Simulation summary

Calculations on NaFe4Sb12 (Im-3) with PBEsol yield a density of states within about 0.4 eV of the Fermi energy of 0.711 states/eV per atom, a DOS spin polarization near EF of -56.79 % and a largest local spin magnetic moment μ_spin of 0.743 μB. Experimentally, it has an ordered moment of 0.6 μB (filled skutterudite, powder, for Fe, 2 K, neutron diffraction).
Calculations on a (11-20)-oriented surface of Al1 O3 Y1 (R-3c) (thickness t = 10.6 Å) with PBEsol yield an ionization potential (IP) of 6.44 eV.
Calculations on C5 Si6 Sn1 (P31m) with r2SCAN yield a me* of 0.47 m_e.
With LDA, we obtain for As1 Nb2 P1 (Imm2) (remark: doubtful: it includes the strain energy of another functional's geometry) a formation energy from the elements of -0.92 eV/atom.
With PBE, we obtain for a thin (0001)-oriented layer of Si2 V1 (~8 Å thick, outermost V replaced by Ta) (remark: doubtful) a vacuum work function of 3.86 eV.
Calculations on Ir3 Se5 Te1 (Cm) with r2SCAN yield an average distance between Te and its 3 nearest neighbours of 2.577 Å and an average distance between Se and its 3 nearest neighbours of 2.511 Å.
Calculations on hexagonal Gd2O3 with PBEsol yield a volume of 13.9 A^3/atom. In experiments on Gd2O3 (Ia-3), the volume is 15.80 Å³/atom (293 K, diffraction).
With PBE, we obtain for a (10-10)-oriented surface of N1 Ta1 (P-62m) (thickness t = 7.5 Å) (remark: doubtful: it includes the strain energy of another functional's geometry) a surface formation energy of 2.72 J/m^2.
With r2SCAN, we obtain for C2 Ru1 (Pmmn) a formation energy from the elements of 0.47 eV/atom.
Calculations on Se1 Sn2 Te3 (Cm) with PBE+D3(BJ) yield a volume of 28.7 A^3/atom.
Calculations on a (0001)-oriented surface of hexagonal close-packed Al (thickness t = 9.4 Å) with WC yield a calculated bandgap of 0.00 eV. Experiment gives bulk Al (phase not stated) a band gap of 0 eV (a metal, no gap).
With SevenNet-0 (machine-learned potential), we obtain for a neutral lithium interstitial defect in 4H-Ge (32 atoms per supercell, pure elements as reference) a formation energy of -0.49 eV.
Calculations on a thin (110)-oriented layer of In1 P1 (~13 Å thick, outermost P replaced by N) with HSE06@PBE yield an ionization potential (IP) of 5.19 eV.
With HSE06@PBE, we obtain for a (100)-oriented surface of Pb5 Se4 Te1 (C2/m) (thickness t = 12.6 Å) a calculated bandgap of 1.11 eV.
Calculations on a (11-20)-oriented surface of Al5 As3 P2 (R3m) (thickness t = 4.0 Å) with PBE yield an electron affinity χ of 3.72 eV.
Calculations on Ca2Sn2SiGeO10 (C2) with PBEsol yield a calculated bandgap of 2.99 eV.